1. Cd4HgO5 [C2/m], +3.6% biaxial strain in the (001) plane: r2SCAN a-axis length 11.57 angstrom, lattice parameter b 3.483 angstrom, lattice parameter c 8.163 angstrom, density 8.729 g/cc, mean distance to the closest neighbouring atom 2.291 angstrom, min. Hg–1NN distance 2.294 angstrom
2. rhombohedral Hg4ZnSe2Te3 [R3m]: r2SCAN a-axis length 4.470 angstrom, lattice parameter c 55.03 angstrom, density 7.369 g/cc, mean distance to the closest neighbouring atom 2.717 angstrom, min. Hg–1NN distance 2.659 angstrom, maximum distance from Hg to its first-shell neighbors 2.809 angstrom
3. monoclinic MnPdNi [C2/m]: r2SCAN a-axis length 9.422 angstrom, lattice parameter b 2.824 angstrom, lattice parameter c 6.387 angstrom, density 9.108 g/cc, mean distance to the closest neighbouring atom 2.535 angstrom, cell angle beta (conventional cell) 109.2 degrees
4. tetragonal Cd4ZnSe5 [I-4], -1.2% (001) biaxial strain: HSE06 a-axis length 9.451 angstrom, lattice parameter c 6.154 angstrom, density 5.497 g/cc, mean distance to the closest neighbouring atom 2.560 angstrom, min. Zn–1NN distance 2.473 angstrom, maximum distance from Zn to its first-shell neighbors 2.473 angstrom
5. hexagonal InGaS3 [P61], at 1.5 GPa: HSE06 a-axis length 6.681 angstrom, lattice parameter c 17.91 angstrom, density 4.040 g/cc, mean distance to the closest neighbouring atom 2.301 angstrom, min. S–1NN distance 2.245 angstrom, maximum distance from S to its first-shell neighbors 2.691 angstrom [lab value: InGaS3 (P61) at ambient pressure: a = 6.631, c = 17.929 Å (single crystal, 100 K, single-crystal X-ray diffraction)]
6. monoclinic C4H10Cl2N6O4Zn [P21/c], at 4 GPa: r2SCAN a-axis length 7.906 angstrom, lattice parameter b 7.109 angstrom, lattice parameter c 11.11 angstrom, density 2.329 g/cc, mean distance to the closest neighbouring atom 1.205 angstrom, min. H–1NN distance 1.011 angstrom [lab value: C4H10Cl2N6O4Zn (P21/c): a = 8.02, b = 7.26, c = 11.54 Å (X-ray diffraction, on the paper's own axes)]
7. orthorhombic Mg2Zn3O5 [Imm2]: r2SCAN a-axis length 3.236 angstrom, lattice parameter b 16.15 angstrom, lattice parameter c 4.526 angstrom, density 4.559 g/cc, mean distance to the closest neighbouring atom 1.966 angstrom, min. Mg–1NN distance 1.960 angstrom
8. tetragonal carbon bisulfide [P42/mnm], at 4 GPa: HSE06+D3 a-axis length 4.769 angstrom, lattice parameter c 5.505 angstrom, density 2.020 g/cc, mean distance to the closest neighbouring atom 1.535 angstrom, min. C–1NN distance 1.535 angstrom, maximum distance from C to its first-shell neighbors 1.535 angstrom [lab value: CS2 (phase not stated) at ambient pressure: density = 1.5539 g/cm³ (157.5 K)]